Simulation summary

compound; symmetry; case; theory; remark; result; measured
indium gallium arsenide (In5GaAs6); Pm; (010)-plane biaxial strain: -0.75%; PBE; -; "maximum first-shell bond length around gallium 2.571 angstrom; strain along the (010) plane normal 0.642 %"; -
niobium iron germanide (NbFe6Ge6); P6/mmm; -; PBE; -; "a-axis length 5.036 angstrom; c 8.070 angstrom"; a = 5.01, c = 8.013 Å (powder, neutron diffraction)
Co2GeNi2Si; Pm; under uniaxial strain of +0.75% in the [001] direction; PBEsol; -; "a-axis length 4.935 angstrom; b-axis lattice constant 3.698 angstrom; c 7.149 angstrom; density 8.554 g/cm^3; mean NN distance 2.307 angstrom; min. Co–1NN distance 2.245 angstrom"; -
GeO6SiZr; P2; -; rigid-ion Morse (force field); without LO-TO splitting; highest Γ-point phonon frequency 1073 cm^-1; -
vanadium selenide (V2Se5); I4/mmm; -; PBEsol; -; formation energy per atom -0.2 eV atom⁻¹; -
PtS2Se2Sn; -; nanosheet, +0.8% in-plane biaxial strain; PW91; -; ionization energy 5.6 eV; -
Sr2Cu3InO7; Pmmm; -1% uniaxial strain along [001]; PBE; -; "DOS near EF (about ±0.4 eV) 0.269 states/eV per atom; E_strain 0.517 meV per atom; uniaxial tensile stress (negative in compression) -1.383 GPa"; -
ordered Ge2.5Si0.5N4; Pm; -; PBE; doubtful; formation energy per atom -0.1 eV atom⁻¹; -
zinc indium scandium oxide (Zn4InScO7); P63/mmc; (0001)-plane biaxial strain: +1%; PBE; -; "E_strain 1.967 meV per atom; mean biaxial stress (tension positive) 2.626 GPa"; -
GeTe; -; sheet; WC; without LO-TO splitting; highest Γ-point phonon frequency 198 cm^-1; -
W2Mo2S5Se3; Cm; +6.75% shear strain between [001] and [010]; HSE06@PBE; -; computed energy gap 1.3 eV; -
GeN4SiZn2; Pc; under uniaxial strain of -1% in the [001] direction; SevenNet-0 (machine-learned potential); -; "E_strain 0.866 meV per atom; uniaxial tensile stress (negative in compression) -2.434 GPa"; -
palladium sulfide (PdS2); Pbca; under uniaxial strain of -2% in the [001] direction; LDA; -; DOS near EF (about ±0.4 eV) 0.256 states/eV per atom; -
BiSbSeTe2; -; nanosheet; PBE; -; average electron effective mass 0.10 m_0; -
α-Zr; P63/mmc; -3.6% biaxial strain in the (0001) plane; LDA; without LO-TO splitting; highest Γ-point phonon frequency 183 cm^-1; -
spinel Na2O4W; -; -; r2SCAN0; -; computed energy gap 7.9 eV; -
Sn3S2Se4; C2/m; -; LDA; doubtful: it includes the strain energy of another functional's geometry; formation energy per atom -0.4 eV atom⁻¹; -
copper oxide (CuO); P42/mmc; -; LDA; -; "elastic stiffness c13 170.7 GPa; elastic stiffness c33 425.9 GPa; elastic stiffness c44 2.08 GPa"; -
platinum silicide (Pt2Si); P63/mmc; 20 GPa; AM05; -; DOS near EF (about ±0.2 eV) 0.442 states/eV per atom; -
Fe-Pt-Ni compound FePtNi6; P4/mmm; under uniaxial strain of +0.75% in the [001] direction; PBE; -; magnetization M 0.9 μ_B/atom; -
HfSnS4; P3m1; +0.75% shear strain between [1-100] and [11-20]; GLLB-SC; doubtful; hole effective mass mh* harmonically averaged over directions 0.472 m_0; -
R-phase BiFeO3; -; -; PBEsol; -; atomic volume 12 Å3/atom; volume = 12.40 Å³/atom (10 K, diffraction)
strontium hafnium titanium oxide (Sr3HfTiO7); I4mm; under uniaxial strain of -1.5% in the [001] direction; PBEsol; -; "a-axis length 4.020 angstrom; c 20.14 angstrom; density 6.136 g/cm^3; mean NN distance 2.111 angstrom; min. O–1NN distance 1.899 angstrom; maximum first-shell bond length around oxygen 2.066 angstrom"; -
Ti-Cu-Al compound Ti2CuAl; Cmmm; 4 GPa; optB88-vdW; -; "DOS near EF (about ±0.2 eV) 1.045 states/eV per atom; Fermi velocity averaged over the Fermi surface 3.026 10⁵ m/s"; -
Gd-La-Pd compound GdLaPd4; F-43m; -; PBEsol; -; "a-axis length 7.674 angstrom; density 10.61 g/cm^3; mean NN distance 2.864 angstrom; min. La–1NN distance 3.183 angstrom; maximum first-shell bond length around lanthanum 3.323 angstrom"; -
W2MoGeSi5; Cm; +2% biaxial strain in the (001) plane; r²SCAN; -; "maximum first-shell bond length around tungsten 2.721 angstrom; strain along the (001) plane normal -0.662 %"; -
palladium indium arsenide (Pd5InAs); P4/mmm; (001)-plane biaxial strain: -1.5%; PBEsol; -; "DOS near EF (about ±0.2 eV) 0.146 states/eV per atom; E_strain 6.243 meV per atom; mean biaxial stress (tension positive) -4.058 GPa"; -
barium zirconium titanium oxide (Ba2ZrTiO6); Amm2; shear strain of +1.12% between the [010] and [100] directions; LDA; -; average electron effective mass 0.66 m_0; -
ordered Ru2Ge0.5Si0.5; P-6m2; 4 GPa; PBEsol; doubtful; magnetization M 0.1 μ_B/atom; -
hcp Al; -; (0001)-plane biaxial strain: +0.5%; EAM (force field); -; atomic volume 17 Å3/atom; unstrained Al (Fm-3m): volume = 16.60 Å³/atom (diffraction)
potassium magnesium antimonide (KMgSb); P4/nmm; under biaxial strain of -4.5% in the (001) plane, other dimensions fixed; LDA; -; average electron effective mass 0.31 m_0; -
alpha-quartz O2Si; P3221; under uniaxial strain of +3% in the [1-100] direction; rigid-ion Morse (force field); -; "E_strain 2.633 meV per atom; uniaxial tensile stress (negative in compression) 2.217 GPa"; -